## FePTe3, two-dimensional structure
LDA results
ionization potential: 4.9 eV

## Cd3Al [P-6m2]
PET-OMat-S (machine-learned potential) results
E_f: 0.1 eV atom⁻¹

## V3TiO8 [Pmmm, orthorhombic]
PW91 results
net magnetic moment μ: 0.3 μB/atom

## V2ZnLi2O7 [P-42_1m, tetragonal]
PBE+U results
net magnetic moment μ: 0.0 μB/atom

## ordered Ga0.5Al0.5As [P3m1, trigonal], +3.6% biaxial strain in the (0001) plane
revPBE+SOC results
CBM effective mass: 0.13 m_e

## SnMnAs2O8 [C2/c, monoclinic]
PBE+U results
lattice constant a: 16.65 angstrom
length of lattice vector b: 5.414 angstrom
c: 8.369 angstrom
∠(a, c) of the conventional cell: 114.9 °

## rock-salt LuSe [Fm-3m]
GGA-PBE results
electronic DOS g(E_F): 0.477 states/eV per atom
⟨v_F⟩: 8.693 10⁵ m/s

## zinc-blende InP [F-43m]
GGA-PBEsol results
CBM effective mass: 0.05 m_e
measured: electron mass = 0.078 m_e (298 K)

## ordered NbAs0.5P0.5 [Imm2, orthorhombic], +1.6% biaxial strain in the (001) plane, other dimensions held
vdW-DF-C09 results
computed band gap: 0.0 eV

## In7NP3As3 [Imm2]
SevenNet-l3i5+D3(BJ) (machine-learned potential) results
average volume per atom: 25 Å3/atom

## In5GaN6 [P31m], +1% uniaxial strain along [1-100]
PET-OMAD-S (machine-learned potential) results
total energy per atom referenced to zero strain: 0.717 meV/atom
axial stress under uniaxial loading (tensile positive): 1.555 GPa

## ordered CuGe0.5Si0.5O3 [R3, rhombohedral]
GGA-PBEsol results
average volume per atom: 9 Å3/atom

## AgZr2 [Cmmm, orthorhombic]
PET-OMAD-S (machine-learned potential) results
ΔE vs. I4/mmm order: 108.0 meV/atom

## ReWSe4 [Pm, monoclinic]
PBE+rVV10L results
N(E) within ~0.4 eV of E_F: 0.308 states/eV per atom

## ordered InP0.5As0.5 [R3m, rhombohedral], +3% uniaxial strain along [11-20]
GFN1-xTB (tight binding) results
average volume per atom: 27 Å3/atom

## zinc-blende ZnS [F-43m]
GGA-PBE results
average volume per atom: 20 Å3/atom
measured: volume = 20.51 Å³/atom (diffraction)

## AgMo [Cmmm, orthorhombic], -2.4% biaxial strain in the (100) plane
rSCAN results
N(E) within ~0.2 eV of E_F: 0.666 states/eV per atom
⟨v_F⟩: 5.993 10⁵ m/s

## SnGeO4 [Cmmm], +3% biaxial strain in the (001) plane
PBE+D3(BJ) results
wavenumber of the lowest-lying optical phonon at the Brillouin zone centre (negative if imaginary): 123.7 cm⁻¹

## willemite-II Si3N4 [I-43d, cubic], at 15 GPa
GGA-PBEsol results
computed band gap: 4.0 eV
measured: Si3N4 (amorphous) at ambient pressure: band gap = 5.0 eV (298 K)

## SrO [P6_3/mmc, hexagonal]
optB88-vdW results
E_f: -3.2 eV atom⁻¹
measured: SrO (Fm-3m): formation enthalpy = -592 kJ/mol (298 K, Kubaschewski thermochemical tables)

## CuNiHf2 [Amm2, orthorhombic], +0.8% biaxial strain in the (010) plane
GGA-PBEsol results
remark: doubtful
strain perpendicular to the (010) plane: -1.063 %

## Cd3ZnTe2Se2 [Cmm2], +1.5% uniaxial strain along [010]
B3LYP results
computed band gap: 1.9 eV

## ZnSnTe2 [P-6m2, hexagonal]
rVV10 results
E_f: -0.2 eV atom⁻¹

## InGaS2 [P63mc], on the lattice of InGaSe2
HSE06@PBE results
computed band gap: 1.2 eV

## Mo2TaHf [P4/mmm, tetragonal]
PET-OMAD-S (machine-learned potential) results
E_f: -0.1 eV atom⁻¹

## DyPtBi [F-43m]
GGA-PBEsol results
lattice constant a: 6.664 angstrom
D_calc: 12.71 g/cm^3
mean nearest-neighbour (NN) spacing: 2.886 angstrom
shortest bond length from Dy to its first coordination sphere: 2.886 angstrom
longest Dy–X distance (X = first-shell neighbor): 2.886 angstrom
measured: a = 6.644 Å (single crystal)

## SrSe [Fm-3m, cubic], +1.2% shear strain between [001] and [110]
HSE06@PBE results
computed direct band gap: 3.627 eV
measured: unstrained SrSe (NaCl structure, Fm-3m): smallest direct gap = 4.47 eV (2 K, at X)

## Ge2As2Te5 [P-3m1, trigonal], at 6 GPa
rev-vdW-DF2 results
average volume per atom: 25 Å3/atom

## CrH2 [Fm-3m]
GGA-PBE results
remark: not the ground state; doubtful
maximum atom-resolved spin moment: 0.922 μ_B

## LiAlIr4O8 [F-43m]
MACE-MPA-0 (machine-learned potential) results
E_f: -1.1 eV atom⁻¹

## Lu2LaSbO6 [R32, rhombohedral]
SevenNet-0 (machine-learned potential) results
average volume per atom: 15 Å3/atom

## sinoite (Si2N2O), +1% uniaxial strain along [100]
GGA-PBE results
computed band gap: 5.2 eV